DFT results

Compound & Space group & System & Theory & Remark & Result & observed \\
\hline
trigonal YSc3Al2N6 & P3m1 & P3m1 order with 8% unlike pairs & GGA-PBE & - & volume per atom 11 Å³/atom & - \\
orthorhombic HfGeO4 & Pmn2_1 & at 20 GPa & PET-OMat-S (machine-learned potential) & - & volume per atom 10 Å³/atom & HfGeO4 (I41/a) at ambient pressure: volume = 10.34 Å³/atom (diffraction) \\
tetragonal Sr2CeWS6 & P4/mmm & at 8 GPa & GGA-PBEsol & doubtful & total magnetic moment per atom 0.0 μB per atom & - \\
tetragonal La2PtO4 & I4/mmm & at 2 GPa & PBE+rVV10L & doubtful & density of states N(E) averaged over approximately E_F ± 0.2 eV 0.294 states/eV per atom & - \\
hexagonal LaPb2 & P6/mmm & - & GGA-PBEsol & - & calculated density 10.02 g cm⁻³; mean distance to the closest neighbouring atom 3.286 angstrom; lattice constant a 5.447 angstrom; c-axis lattice parameter 3.569 angstrom; average Pb-site bond length (3 nearest neighbors) 3.145 angstrom & - \\
Cu2AuIn2 & P3m1 & - & rev-vdW-DF2 & - & density of states N(E) averaged over approximately E_F ± 0.2 eV 0.254 states/eV per atom & - \\
gamma-Ge3N4 & - & - & GGA-PBE & - & conduction-band effective mass 0.18 m₀ & - \\
B2 LiMg & Pm-3m & - & GGA-PBE & - & volume per atom 20 Å³/atom & - \\
Pb2RuNbO6 & P4/mmm & -1% biaxial strain in the (001) plane & GGA-PBE & - & ε_⊥ (normal to the (001) plane) 0.638 % & - \\
NbAg & R-3m & - & GGA-PBE & doubtful: it includes the strain energy of another functional's geometry & ΔH_f 0.3 eV atom⁻¹ & - \\
ZnGaAlO4 & R3m & - & LDA & - & calculated energy band gap 2.0 eV & - \\
rhombohedral Bi8Te9 & R-3m & - & rev-vdW-DF2 & - & ΔH_f -0.2 eV atom⁻¹ & formation enthalpy = -286.9 kJ/mol (powder, 298 K, EMF of concentration cells) \\
Hf2TiC3 & P-3m1 & - & SevenNet-l3i5 (machine-learned potential) & - & minimum optical phonon frequency ω_min at the Γ point (imaginary modes negative) 105.0 cm-1 & - \\
TaRuN2 & P3m1 & on the lattice of TaNbN2 & LDA & - & density of states N(E) averaged over approximately E_F ± 0.2 eV 0.608 states/eV per atom; mean Fermi velocity ⟨v_F⟩ 3.085 10⁵ m/s & - \\
monoclinic ZrTaNb5N7 & Cm & - & GGA-PBEsol & - & calculated density 9.249 g cm⁻³; mean distance to the closest neighbouring atom 2.164 angstrom; lattice constant a 13.56 angstrom; b lattice parameter 3.106 angstrom; c-axis lattice parameter 7.690 angstrom; lattice parameter β (conventional cell) 112.2 deg & - \\
monoclinic Mn2P2O7 & P2_1/c & -1.6% biaxial strain in the (001) plane & HSE & not the ground state & largest atomic spin magnetic moment 4.600 Bohr magnetons & - \\